According to SevenNet-0 (machine-learned potential), La4Au3Li [Pmm2] has a frequency of the lowest Γ-point optical mode (negative values denote imaginary frequencies) of 20.09 1/cm.

According to r²SCAN+D4, C14H10B2Cl4O4 [P-1] (remark: doubtful) has an electron band mass of 3.48 m_0.

At the DFT (r2SCAN) level, SrPd3Cu2 [P6/mmm] (on the lattice of SrPd3Au2) shows an average distance from each atom to its closest neighbor of 2.822 angstrom and an average nearest-neighbor distance at the 6-coordinate Cu site of 2.749 angstrom.

According to r²SCAN+rVV10, Hf4WSe8Te2 [P3m1] has a near-Fermi-level density of states (DOS, window half-width ≈ 0.4 eV) of 0.265 states/eV per atom.

At the MACE-MPA-0 (machine-learned potential) level, IrRh2Co2Pt3 [Fmmm] shows a Hill-averaged shear modulus GH of 128.8 GPa, a VRH Young's modulus of 332.1 GPa, a Poisson's ratio (Voigt–Reuss–Hill average) of 0.289, a polycrystalline longitudinal elastic wave velocity vl of 5.183 km s⁻¹, a transverse wave speed cT in a polycrystalline solid of 2.822 km s⁻¹ and a Debye temperature derived from elastic moduli of 387.6 K.

According to SevenNet-l3i5 (machine-learned potential), ZrTe3Se [Ama2] (remark: without LO-TO splitting) has a highest-frequency Γ mode without LO–TO splitting of 181 1/cm.

At the hybrid DFT (HSE06) level, La4Ni3PdO10 [P-1] shows a formation energy from the elements of -2.5 eV/atom.

At the rev-vdW-DF2 level, HoSCl [Pmmn] (-0.75% uniaxial strain along [001]) shows a mean atomic volume of 26 Å³ per atom.

At the DFT (PBEsol) level, CuRu4Ni3 [P2/m] shows a formation energy from the elements of 0.2 eV/atom.

According to DFT (r2SCAN), Sc4SbTe4 [C2/m] (-2% uniaxial strain along [001]) has a lattice constant a of 13.79 angstrom, a cell length b of 4.160 angstrom, a c-axis length of 9.987 angstrom, a ρ_calc of 5.400 g/cm3, an average distance from each atom to its closest neighbor of 2.906 angstrom and a minimum first-shell distance around Te of 2.891 angstrom.

According to DFT (PBEsol), Hf2FeCoNi2GaAl [Pmm2] has a total magnetic moment per atom of 0.1 μB per atom.

At the DFT (r2SCAN) level, Ta3WB3 [R3m] shows a ρ_calc of 13.96 g/cm3, an average distance from each atom to its closest neighbor of 2.230 angstrom, a lattice constant a of 3.218 angstrom, a c-axis length of 30.21 angstrom and an average nearest-neighbor distance at the 6-coordinate B site of 2.249 angstrom.

At the DFT (PBEsol) level, In4NAs3 [Pmm2] (on the lattice of In4NP3) shows a reflectivity at 589 nm of 34.65 %, a refractive index at a wavelength of 589 nm of 3.532, a k (589 nm) of 1.039, a refractive index at a wavelength of 193 nm of 1.396 and a k (193 nm) of 2.455.

At the HSE03 level, Cr2Ta2C3 [C2/m] shows a calculated VBM–CBM gap of 0.0 eV.

Measurements on unstrained BaZnSi (P63/mmc) find a volume of 26.90 Å³/atom (diffraction). According to DFT (PBEsol), BaZnSi [P63/mmc] (-1.2% biaxial strain in the (10-10) plane) has a mean atomic volume of 25 Å³ per atom.

At the DFT (LDA) level, chromium disulfide [C2/m] (on the lattice of TiS2) shows a total magnetic moment per atom of 0.7 μB per atom.

According to hybrid DFT (HSE06), Tl2PbZn2S4 [C2/m] has an average nearest-neighbor distance at the 14-coordinate Tl site of 3.650 angstrom.

At the rev-vdW-DF2 level, Nb2TiMoSe8 [Pmm2] shows a near-Fermi-level density of states (DOS, window half-width ≈ 0.4 eV) of 0.684 states/eV per atom.

In experiments on Bi2Se3 (R-3m), the band gap is 0.27 eV (tetradymite, 298 K). According to HSE06+D3, paraguanajuatite (bismuth triselenide) has a calculated smallest direct gap of 0.918 eV.

According to MACE-MPA-0 (machine-learned potential), InGa2B2Bi5 [R3m] has a bulk modulus B of 43 GPa.

According to rVV10, TaNbI6Br2 [C2] (+1.5% uniaxial strain along [010]) has a calculated smallest direct gap of 0.454 eV.

According to DFT (r2SCAN), RbMgP [P4/nmm] has a Debye temperature derived from elastic moduli of 287.3 K.

At the PET-OMAD-S (machine-learned potential) level, Zr2MoC2 [P4/mbm] shows a frequency of the lowest Γ-point optical mode (negative values denote imaginary frequencies) of 135.5 1/cm.

At the vdW-DF level, CrInO4 [P-3m1] (on the lattice of MoInO4) (remark: doubtful) shows a hole effective mass (harmonic mean over directions) of 3.374 m_0.